DFT results

Q: What does GGA-PBEsol give for the (001) surface of Tl2CdGeS4 (space group I-42m) (9.7 Å film)?
A: The surface energy σ is 0.84 J m-2.

Task: estimate the PET-MAD-S 1.6 (machine-learned potential) result for the (100) surface of CaLa2Ru (space group C2/m) (6.3 Å film).
Answer: surface energy σ 0.45 J m-2

Q: What does rVV10 give for a sheet of PtTeSe4 (space group P-1, no. 2) (1 ML)?
A: The conduction band minimum below the vacuum level is 4.70 eV.

Q: What does r²SCAN give for Pd5CdP (space group P4/mmm, no. 123)?
A: The DOS near EF (about ±0.4 eV) is 0.370 states/eV per atom.

Q: What does HSE06 give for Ti2NbB4 (space group Immm, no. 71)?
A: The DOS near EF (about ±0.2 eV) is 0.224 states/eV per atom.

Task: estimate the r²SCAN result for Zr6Ni2Li3CuAl6 (space group P-6).
Answer: V/N 16.8 Å3/atom

Q: What does GGA-PBEsol give for a neutral Ir vacancy (next to 9 Ir and 3 Pt) in Ir2CoPt (space group R3m) (36-atom cell)?
A: The DOS near EF (about ±0.4 eV) is 1.203 states/eV per atom, the degree of spin polarisation around EF is -17.65 %, the net magnetic moment of the simulation cell (spin only) is 16.12 μ_B and the highest spin moment of any atom is 1.729 μ_B.

Task: estimate the DSH result for YBiV2O8 (space group I-4m2, no. 119).
Answer: computed E_gap 5.18 eV
Experiment gives Bi0.5Y0.5VO4 (alloy, I41/amd) a band gap of 2.7 eV (diffuse reflectance onset).

Task: estimate the HSE06 result for Ni5Ga2Sb (space group I4/mmm, no. 139).
Answer: DOS near EF (about ±0.4 eV) 0.365 states/eV per atom

Task: estimate the GGA-PBEsol result for a (10-10) slab of TiCu3 (space group P6_3/mmc, no. 194) (t_film = 9.2 Å).
Answer: work function 4.09 eV

Q: What does GGA-PBEsol give for the (100) surface of WTaAs3 (space group C2/m) (5.5 Å film)?
A: The work function is 4.95 eV.

Task: estimate the SCAN result for a neutral In-on-Al antisite (site 2 of 5) in InAl7PAs7 (space group Cm) (32-atom cell).
Answer: computed widest band gap in the vicinity of the Fermi level 1.496 eV and computed energy gap between occupied and unoccupied states 1.496 eV

Q: What does HSE06 give for LaCoPdP2 (space group P4/nmm)?
A: The DOS near EF (about ±0.2 eV) is 0.271 states/eV per atom.

Task: estimate the r²SCAN+rVV10+SOC result for Br substituting for S (6-fold site) in Nb3S4 (space group P63/m) (12.5% Br).
Answer: DOS near EF (about ±0.4 eV) 0.319 states/eV per atom

Task: estimate the LDA result for P substituting for O in GeO (space group Pca21) (1 in 16).
Answer: net magnetic moment of the simulation cell (spin only) 0.997 μ_B and highest spin moment of any atom 0.250 μ_B

Q: What does BLYP give for Hf3ZnP (space group Cmcm, no. 63) (remark: doubtful: it includes the strain energy of another functional's geometry)?
A: The formation enthalpy is -0.47 eV/atom.